DFT results

- zinc-blende AlP in F-43m, (110) facet, film 7.7 angstroms in thickness: LDA mean nearest-neighbor separation 2.320 Å, film thickness (nucleus to nucleus) 6.157 Å, shortest interatomic distance 2.311 Å
- Si9C in R3m, (11-20) surface, 5.5 Å film: r²SCAN DOS near EF (about ±0.2 eV) 0.296 states/eV per atom
- ZrNbFe4 in F-43m, neutral niobium-on-iron antisite defect, 24-atom cell, μi = μi(pure element): GGA-PBE formation energy 0.84 eV
- Ta2TiVSi8 in Cm: GGA-PBEsol average distance d_avg from Ta to the 10 nearest atoms 2.673 Å
- TaNbN in P3m1: MACE-MPA-0 (machine-learned potential) minimum optical phonon frequency ω_min at the Γ point (imaginary modes negative) 111.5 cm^-1
- PdNi4 in C2/m, (100) surface, 7.2 Å film: SevenNet-0 (machine-learned potential) surface energy γ 1.61 J/m2
- HfSSe in P-3m1, Sb substituting for S, 1 in 8: LDA (remark: doubtful) total spin magnetic moment of the cell 0.328 Bohr magnetons, maximum spin magnetic moment on a single atom 0.063 Bohr magnetons
- SrCa2F6 in Immm: GGA-PBE (remark: doubtful) harmonic mean of the directional hole effective masses 2.189 m_0
- β-MnO2 in P42/mnm, (100) surface, 6.7 Å film: GGA-PBEsol (remark: not the ground state) electron work function 6.88 eV [observed: MnO2 (β, P42/mnm): work function = 5.38 eV (pyrolytic, n-type, high vacuum after heat treatment)]
- Ca3GeO in Imma, neutral hydrogen interstitial defect, 30-atom cell, μi = μi(pure element): r²SCAN+D3(BJ)-ATM (remark: doubtful: it includes the strain energy of another functional's geometry) formation energy 0.64 eV
- Ag3PS4 in Pmn21, (100) surface, 11.3 Å film: GGA-PBEsol electron affinity 3.85 eV
- 1T-PdTe2: GGA-PBEsol DOS near EF (about ±0.2 eV) 0.496 states/eV per atom, average band velocity magnitude at EF 6.338 10⁵ m/s
- InGaN2 in R3m, Cd substituting for In, 1 in 7: LDA theoretical maximum gap around the Fermi energy 0.245 eV, theoretical gap between the highest occupied and lowest unoccupied levels 0.000 eV [observed: In0.5Ga0.5N (alloy, wurtzite, P63mc): band gap = 1.75 eV (film, 295 K, optical absorption)]
- ordered Zr0.5Ti0.5O2 in Pmn2_1: HSE theoretical bandgap 5.00 eV [observed: Zr0.5Ti0.5O2 (alloy, Pbcn): band gap = 3.65 eV (diffuse reflectance at room temperature)]
- BaPd2P2 in P4/mmm, substitutional lanthanum impurity at the barium site, 12.5% La doping: GGA-PBE lattice parameter a 4.280 Å, c lattice constant 5.648 Å, ⟨dNN⟩ (dopant site, 16-fold coordination) 3.405 Å, ΔV_atom/V_atom -1.681 %
- Ge5C in I-4m2, (100) facet, H-terminated 3.7 Å slab: GGA-PBEsol nucleus-to-nucleus film thickness excluding hydrogen atoms 2.826 Å, minimum pair distance r_min (H atoms omitted) 1.978 Å
- tetragonal ZrO2, (100) facet, film 9.0 angstroms in thickness: LDA ionization potential (IP) 5.60 eV
- MgCuO2 in I4_1/amd, (001) facet, film 6.8 angstroms in thickness: LDA mean nearest-neighbor separation 2.001 Å, film thickness (nucleus to nucleus) 4.648 Å, shortest interatomic distance 2.000 Å
- Hf2NiPtGe2 in P-4m2: PET-OMat-S (machine-learned potential) V/N 18.2 Å3/atom
- TiMoS2Se2 in P3m1, substitutional antimony impurity at the titanium site, 1 out of 4: rev-vdW-DF2 DOS near EF (about ±0.4 eV) 0.314 states/eV per atom
- Mg2Si, (110)-cut slab, roughly 11 angstroms thick: SCAN ionization potential (IP) 4.09 eV
- FeNiTlTe2 in F222: GGA-PBEsol V/N 22.3 Å3/atom
- WN in P6_3mc, (11-20) facet, film 8.7 angstroms in thickness: GGA-PBEsol electron work function 4.20 eV [observed: WN (phase not stated): work function = 5 eV]
- Si3CGe2 in P3m1, neutral C vacancy (4-fold site), 36-atom cell, from the pure elements: GGA-PBE (remark: doubtful: a reported test of magnetic order or of stability may not show what is said of it) formation energy -2.02 eV
- CaF2 in Pmc2_1, (010) facet, film 16.7 angstroms in thickness: HSE06@PBE electron affinity 1.63 eV
- InGaSe2, sheet: LDA theoretical bandgap 1.22 eV
- ordered Ge0.5Si0.5O2 in P2_1/c, (010) facet, film 6.5 angstroms in thickness: LDA (remark: doubtful: it includes the strain energy of another functional's geometry) surface energy γ 1.57 J/m2
- aurostibite (AuSb2): PBE+D4 (remark: doubtful: it includes the strain energy of another functional's geometry) formation energy from the elements -0.07 eV per atom [observed: formation enthalpy = -19.5 kJ/mol (298 K)]
- ordered MoSe0.5Te1.5 in P3m1, neutral missing tellurium atom (site 1 of 3), 24-atom cell, μi = μi(pure element): vdW-DF (remark: doubtful: it includes the strain energy of another functional's geometry) formation energy 1.67 eV
- BaCu in P63/mmc, (10-10) surface, 11.6 Å film: r²SCAN electron work function 2.64 eV [observed: BaCu (P63/mmc): work function = 2.5 eV]
- CdHg2Zn3Se6 in Cm: Stillinger-Weber (force field) minimum optical phonon frequency ω_min at the Γ point (imaginary modes negative) 60.92 cm^-1
- BeFeCo2 in Fm-3m: MACE-MPA-0 (machine-learned potential) θD from the mean sound velocity 545.3 K